Simulation summary

cubic perovskite barium titanate, +2.25% shear strain between [001] and [110] by vdW-DF-cx => directional harmonic mean hole mass ⟨1/m$_h$*⟩⁻¹ 1.116 m₀
β-silicon nitride (P6$_3$/m), -1% biaxial strain in the (0001) plane by HSE06@PBE => calculated bandgap energy 5.54 eV; vs observed: unstrained Si3N4 (amorphous): band gap = 5.0 eV (stoichiometric)
MnCoPtNi5 (Pmmm) by PET-OMat-S (machine-learned potential) => average volume per atom 11.7 Å^3/atom
4H-silicon carbide, -2% uniaxial strain along [11-20] by Tersoff (force field) => average volume per atom 10.2 Å^3/atom; vs observed: unstrained SiC (27-layer polytype, R3m): volume = 10.34 Å³/atom (diffraction)
Al2AsSb (P3m1) by HSE06 => calculated bandgap energy 0.91 eV
MnTe (Cmcm), -3% uniaxial strain along [010], other dimensions held by PBEsol => average distance from each atom to its closest neighbor 2.712 Å, min. Mn–1NN distance 2.712 Å, longest Mn bond length in the first coordination shell 2.882 Å
NaBiRu$_2$O$_6$ (P4mm) by MACE-MPA-0 (machine-learned potential) => average volume per atom 12.8 Å^3/atom
HfNb2N3 (P-3m1) by PBE => DOS within ~0.2 eV of E$_F$ 0.429 states/eV per atom
rock-salt lanthanum phosphide (Fm$\bar{3}$m), +2.4% biaxial strain in the (001) plane, other dimensions held by PBE => lowest zone-center optical phonon frequency (negative if imaginary) 118.2 cm-1
ZrSnS$_2$Se$_2$ (C2), +3% uniaxial strain along [010] by PBE0@PBE => calculated E$_g$ (direct) 2.702 eV
HFeO$_2$ (P$\bar{1}$) by PBE => average volume per atom 8.9 Å^3/atom; vs observed: HFeO2 (Cmc21): volume = 9.31 Å³/atom (diffraction)
ScInAlN3 (Cm), -1.2% biaxial strain in the (001) plane by PBEsol => lattice parameter along the a axis 17.57 Å, unit cell dimension b 3.333 Å, lattice parameter c 5.351 Å, calculated density 4.849 g/cm^3, average distance from each atom to its closest neighbor 1.991 Å, min. N–1NN distance 1.884 Å
NbTiSi$_4$ (C2/m) by PBEsol => average volume per atom 14.4 Å^3/atom
SnGeSi2O8 (Imm2), -2% biaxial strain in the (001) plane by SevenNet-l3i5 (machine-learned potential) => average volume per atom 9.3 Å^3/atom
Mg3BiPAs2 (P-6m2) by PET-MAD-S 1.6 (machine-learned potential) => ΔH$_f$ -0.24 eV atom⁻¹
w-BN (P63mc), -3% biaxial strain in the (10-10) plane by r2SCAN => average volume per atom 5.6 Å^3/atom; vs observed: unstrained BN (F-43m): volume = 5.91 Å³/atom (diffraction)
InGaO$_3$ (Cm) by PBE+D4 (remark: doubtful) => directional harmonic mean hole mass ⟨1/m$_h$*⟩⁻¹ 1.799 m₀
InGa$_3$Al$_2$As$_6$ (Cm) by revTPSS => m$_e$* 0.07 m₀
Co$_3$NiSi$_8$ (R$\bar{3}$m) by PET-OMat-S (machine-learned potential) => average volume per atom 12.9 Å^3/atom
K$_2$CaC$_2$O$_6$ (R$\bar{3}$m) by PBEsol => lowest zone-center optical phonon frequency (negative if imaginary) 66.69 cm-1, relative permittivity ε$_r$ (electronic contribution, averaged over directions) 2.612, mean long-wavelength refractive index 1.616, linear birefringence (e-ray index minus o-ray index) -0.178; vs observed: refractive index = 1.453 (at 589 nm, along c)
spinel hafnium(IV) nitride by SevenNet-l3i5 (machine-learned potential) => average volume per atom 13.3 Å^3/atom; vs observed: Hf3N4 (I-43d): volume = 10.75 Å³/atom (diffraction)
Ti$_3$NbCo$_8$ (R3m), -3% biaxial strain in the (11-20) plane by MACE-MPA-0 (machine-learned potential) => E$_{strained}$ − E$_{unstrained}$ 22.37 meV per atom, avg. in-plane stress (+ = tension) -9.891 GPa
In$_4$PAsSb$_2$ (I$\bar{4}$), -1.5% biaxial strain in the (001) plane by PET-OMat-S (machine-learned potential) => E$_{strained}$ − E$_{unstrained}$ 2.812 meV per atom, avg. in-plane stress (+ = tension) -0.962 GPa
In$_3$GaAs$_4$ (R3m) by HSE06 => calculated bandgap energy 0.34 eV; vs observed: In3GaAs4 (alloy, F-43m): band gap = 0.57 eV (13 K, photoluminescence)